1. Sc5InN6 (Pmmm): r2SCAN meta-GGA a 3.205 Å, unit cell dimension b 4.528 Å, cell parameter along the c axis 9.586 Å
2. Fe8Co5Ni3 (P4mm), Ru incorporated on the Fe sublattice (site 8 of 8), 12.5% Ru: r2SCAN meta-GGA a 2.847 Å, cell parameter along the c axis 22.94 Å, mean distance between the dopant and its 14 nearest neighbours 2.727 Å, volume change per atom 1.422 %
3. Al8PAs5Sb2 (Cm): r2SCAN meta-GGA a 7.071 Å, unit cell dimension b 4.082 Å, cell parameter along the c axis 26.84 Å
4. Ge6SiC (R3m): r2SCAN meta-GGA a 3.821 Å, cell parameter along the c axis 37.41 Å
5. Sc8Sn4S15N (I4/mmm): DFT (PBEsol) a 10.35 Å, cell parameter along the c axis 10.45 Å
6. Mg2Cd2SeTe3 (C2), As incorporated on the Te sublattice (site 2 of 3), 1 in 12: r2SCAN meta-GGA a 9.070 Å, unit cell dimension b 12.53 Å, cell parameter along the c axis 9.064 Å, mean distance between the dopant and its 4 nearest neighbours 2.623 Å, volume change per atom -1.391 %
7. Sr2Au4Ga3Al (C222): r2SCAN meta-GGA a 6.293 Å, unit cell dimension b 6.328 Å, cell parameter along the c axis 10.69 Å
8. IrS2 (Pa-3): r2SCAN meta-GGA a 5.717 Å, density 9.113 g/cc, mean distance to the closest neighbouring atom 2.357 Å, average distance between Ir and its 6 nearest neighbours 2.357 Å [expt.: IrS2 (orthorhombic, Pnma): density = 8.43 g/cm³]
9. MgZrRuRh (F-43m), Fe incorporated on the Rh sublattice, 1 in 8: DFT (PBEsol) a 6.311 Å, mean distance between the dopant and its 8 nearest neighbours 2.729 Å, volume change per atom -0.267 %
10. SrNiGe3 (I4mm), Co incorporated on the Ni sublattice, 1 in 5: r2SCAN meta-GGA a 4.358 Å, cell parameter along the c axis 9.977 Å, mean distance between the dopant and its 5 nearest neighbours 2.348 Å, volume change per atom -0.258 %
11. Sc2FePt (Fm-3m): r2SCAN meta-GGA a 6.385 Å
12. LiH3NI (P21): HSE06+D3 a 4.498 Å, unit cell dimension b 5.966 Å, cell parameter along the c axis 7.434 Å
13. β-silicon nitride, In incorporated on the Si sublattice, 1 in 12: r2SCAN meta-GGA a 7.727 Å, cell parameter along the c axis 2.954 Å, mean distance between the dopant and its 4 nearest neighbours 2.020 Å, volume change per atom 4.984 %
14. chalcopyrite AgGaS2 (I-42d), Ru substituting for Ga, 1 in 10: HSE06 hybrid DFT a 5.718 Å, cell parameter along the c axis 10.64 Å, mean distance between the dopant and its 4 nearest neighbours 2.281 Å, volume change per atom -0.142 %
15. MgZnSn2Te4 (Fmm2): DFT (PBEsol) a 9.156 Å, unit cell dimension b 9.156 Å, cell parameter along the c axis 14.12 Å, density 4.698 g/cc, mean distance to the closest neighbouring atom 2.775 Å, average distance between Sn and its 4 nearest neighbours 3.069 Å
16. Mg2CuAl, film with its surfaces parallel to the (0001) planes, about 13 Å thick (on the ordered crystal's own axes): DFT (PBEsol) a 4.350 Å, mean distance to the closest neighbouring atom 2.649 Å, vertical distance between the top and bottom atoms 11.17 Å
17. Au2AgIn2Sn (P-4m2), Ni incorporated on the Au sublattice, 1 in 8: r2SCAN meta-GGA a 4.605 Å, cell parameter along the c axis 6.388 Å, mean distance between the dopant and its 8 nearest neighbours 2.654 Å, volume change per atom -2.549 %
18. InAl3P3As (Pmm2), Ge incorporated on the P sublattice (site 3 of 3), 1 in 12: r2SCAN meta-GGA a 4.001 Å, unit cell dimension b 3.965 Å, cell parameter along the c axis 11.37 Å, mean distance between the dopant and its 4 nearest neighbours 2.467 Å, volume change per atom 1.034 %
19. MgHgTe2 (P3m1): r2SCAN meta-GGA a 4.615 Å, cell parameter along the c axis 7.514 Å
20. α-GeSe (Pnma): r²SCAN+rVV10 a 11.00 Å, unit cell dimension b 3.792 Å, cell parameter along the c axis 4.563 Å [expt.: a = 10.842, b = 3.839, c = 4.395 Å (295 K, powder XRD, on the paper's own axes)]
21. Li2MgMnF6 (R3), Pt incorporated on the Li sublattice (site 1 of 2), 1 in 8: r2SCAN meta-GGA a 5.214 Å, cell parameter along the c axis 13.87 Å, mean distance between the dopant and its 3 nearest neighbours 2.259 Å, volume change per atom 4.335 %
22. Mg3Sc4Al (P4/mmm): r2SCAN meta-GGA a 3.525 Å, cell parameter along the c axis 14.27 Å, density 2.619 g/cc, mean distance to the closest neighbouring atom 3.050 Å, shortest interatomic distance d_min 2.979 Å
23. Ag2BiInS4 (Pmn21), Sn substituting for In, 1 in 4: r2SCAN meta-GGA a 9.089 Å, unit cell dimension b 6.829 Å, cell parameter along the c axis 6.677 Å, mean distance between the dopant and its 4 nearest neighbours 2.525 Å, volume change per atom 0.592 %
24. ReFeP (Pnma): DFT (PBEsol) a 5.695 Å, unit cell dimension b 3.731 Å, cell parameter along the c axis 6.514 Å, density 13.10 g/cc, mean distance to the closest neighbouring atom 2.201 Å, shortest interatomic distance d_min 2.151 Å [expt.: a = 5.509, b = 3.688, c = 6.714 Å (powder X-ray diffraction, on the paper's own axes)]